{"formula": "HfPtSi", "sg": "Pnma", "xc": "DFT (PBEsol)", "volume [Å³/atom]": 15.8, "expt.": "volume 15.91 Å³/atom (diffraction)"}
{"formula": "TiGeSi", "sg": "C2/c", "case": "neutral Ge-on-Ti antisite defect, supercell of 36 atoms", "xc": "DFT (PBE)", "DOS within ~0.4 eV of E_F [states/eV per atom]": 0.424}
{"formula": "ZrAsBr", "sg": "P3m1", "xc": "PBE+D3(BJ)", "volume [Å³/atom]": 25.4}
{"formula": "NbW2MoS8", "sg": "P3m1", "case": "neutral S vacancy (site 7 of 8), vs. pure elements, 36 atoms/cell", "xc": "vdW-DF-cx", "remark": "doubtful: it includes the strain energy of another functional's geometry", "energy of formation [eV]": 3.57}
{"formula": "MgCdZnS3", "sg": "Cmc21", "xc": "HSE06@PBE", "computed VBM–CBM gap [eV]": 2.87}
{"formula": "TiTaC", "sg": "Imma", "case": "Sc substituting for Ta, x_Sc = 25%", "xc": "PBE+SOC", "DOS within ~0.4 eV of E_F [states/eV per atom]": 0.574}
{"formula": "D022 vanadium trialuminide(100) slab", "case": "film thickness 5.7 Å", "xc": "vdW-DF", "net spin moment [μB/atom]": 0.16}
{"formula": "VRuO4(010) slab", "sg": "Cmmm", "case": "film thickness 6.7 Å", "xc": "DFT (PBE)", "work function φ [eV]": 6.17}
{"formula": "Pb6SeTe5", "sg": "P-1", "case": "As substituting for Te (site 2 of 3), 1 of 10 replaced", "xc": "DFT (PBE)", "computed largest gap near E_F [eV]": 0.547, "computed gap between the highest occupied and lowest unoccupied levels [eV]": 0.000}
{"formula": "ordered AlP0.5As0.5(11-20) slab", "sg": "R3m", "case": "film thickness 7.9 Å", "xc": "DFT (r2SCAN)", "computed min. direct gap [eV]": 1.848}
{"formula": "ordered Ga0.5Al0.5P0.5Sb0.5", "sg": "Cm", "case": "at a (10-10) biaxial strain of -1.5%, indices referred to the ordered structure's axes", "xc": "DFT (PBEsol)", "length of lattice vector a [Å]": 7.148, "b [Å]": 4.026, "unit-cell edge length c [Å]": 7.043}
{"formula": "ordered Sc0.5Ga0.5N(11-20) slab", "sg": "P3m1", "case": "film thickness 5.1 Å", "xc": "DFT (PBEsol)", "VBM depth below vacuum [eV]": 4.21}
{"formula": "CuPt-type In0.5Al0.5P(11-20) slab", "case": "film thickness 6.0 Å", "xc": "HSE06@PBE", "VBM depth below vacuum [eV]": 5.89}
{"formula": "marcasite-type iron diphosphide", "xc": "HSEsol", "computed min. direct gap [eV]": 1.782}
{"formula": "HfSSe", "sg": "P3m1", "case": "neutral S vacancy, under +1.5% of biaxial strain in the (0001) plane, 27-atom cell, from the pure elements", "xc": "rev-vdW-DF2", "remark": "doubtful: it includes the strain energy of another functional's geometry", "energy of formation [eV]": 4.11}
{"formula": "stannic oxide (SnO2)", "sg": "P3121", "case": "(0001) surface, film thickness 6.3 Å", "xc": "DFT (PBEsol)", "average distance from each atom to its closest neighbor [Å]": 1.974, "separation of the film's two opposite outermost atomic planes [Å]": 3.143, "minimum nearest-neighbour distance [Å]": 1.924}
{"formula": "rutile GeO2", "sg": "P42/mnm", "case": "(001) surface, 4.3 Å film", "xc": "DFT (PBE)", "E_vac − E_CBM [eV]": 6.18}
{"formula": "indium bismuthide (InBi)", "sg": "P4/nmm", "case": "(100) surface, film thickness 7.3 Å", "xc": "DFT (PBEsol)", "surface energy γ [J/m2]": 0.47}
{"formula": "SiO2", "sg": "Pna21", "case": "(010) surface, 10.7 Å film", "xc": "PBE+D3", "VBM depth below vacuum [eV]": 8.13, "expt.": "SiO2 (amorphous): ionisation energy 9.4 eV"}
{"formula": "ReMo3S5Se3", "sg": "Pm", "xc": "BLYP", "remark": "doubtful: it includes the strain energy of another functional's geometry", "mixing energy relative to Mo4S5Se3 and Re4S5Se3 in the Pm structure [meV/atom]": 26.32}
{"formula": "Sr2ZrTiO6", "sg": "I4/m", "xc": "DFT (PBEsol)", "ρ [g/cm3]": 5.340, "average distance from each atom to its closest neighbor [Å]": 2.099, "length of lattice vector a [Å]": 5.619, "unit-cell edge length c [Å]": 8.085, "mean separation ⟨d⟩ between titanium and its 6 closest neighbors [Å]": 1.961, "mean separation ⟨d⟩ between zirconium and its 6 closest neighbors [Å]": 2.078}
{"formula": "ordered GaP0.2As0.8", "sg": "I-4", "case": "Sn substituting for Ga (next to 3 As and 1 P), 1 of 15 replaced", "xc": "RPBE+D3", "remark": "doubtful: it includes the strain energy of another functional's geometry", "substitution energy [eV]": 1.34}
{"formula": "AgCuAl2", "sg": "Pmmm", "case": "neutral Ag vacancy, vs. pure elements, 32 atoms/cell", "xc": "DFT (PBEsol)", "energy of formation [eV]": 0.29}
{"formula": "PtAu(110) slab", "sg": "P4/mmm", "case": "film thickness 6.0 Å", "xc": "PET-OMAD-S (machine-learned potential)", "surface energy γ [J/m2]": 1.65}
{"formula": "TaVO4", "sg": "Cmmm", "xc": "DFT (PBEsol)", "length of lattice vector a [Å]": 6.549, "b [Å]": 6.654, "unit-cell edge length c [Å]": 2.995, "ρ [g/cm3]": 7.529, "average distance from each atom to its closest neighbor [Å]": 1.985, "minimum nearest-neighbour distance [Å]": 1.978}
{"formula": "TaTiRu2(110) slab", "sg": "P4/mmm", "case": "film thickness 4.3 Å", "xc": "DFT (PBEsol)", "surface energy γ [J/m2]": 2.47}
{"formula": "Ba2RuNbO6", "sg": "P4/mmm", "case": "N substituting for O (next to 2 Nb), 16.7% N", "xc": "WC", "DOS within ~0.4 eV of E_F [states/eV per atom]": 0.400, "degree of spin polarisation around E_F [%]": -2.35}
{"formula": "Co2NiSi6(100) slab", "sg": "Immm", "case": "film thickness 5.7 Å", "xc": "WC", "work function φ [eV]": 4.82}
{"formula": "ordered Zr0.5Ti0.5O2(001) slab", "sg": "P2/c", "case": "film thickness 5.1 Å", "xc": "WC", "VBM depth below vacuum [eV]": 5.64}
{"formula": "SnGe2", "sg": "P3m1", "xc": "PET-OMat-S (machine-learned potential)", "volume [Å³/atom]": 28.1}
{"formula": "ordered GeS0.5Se0.5", "sg": "P21/m", "xc": "HSE06@PBE", "computed VBM–CBM gap [eV]": 1.42, "expt.": "GeS0.5Se0.5 (alloy, Pnma): band gap 1.28 eV (optical absorption)"}
{"formula": "In2CuIrSn2(11-20) slab", "sg": "R-3m", "case": "film thickness 4.5 Å", "xc": "DFT (PBE)", "remark": "doubtful", "DOS within ~0.2 eV of E_F [states/eV per atom]": 0.366}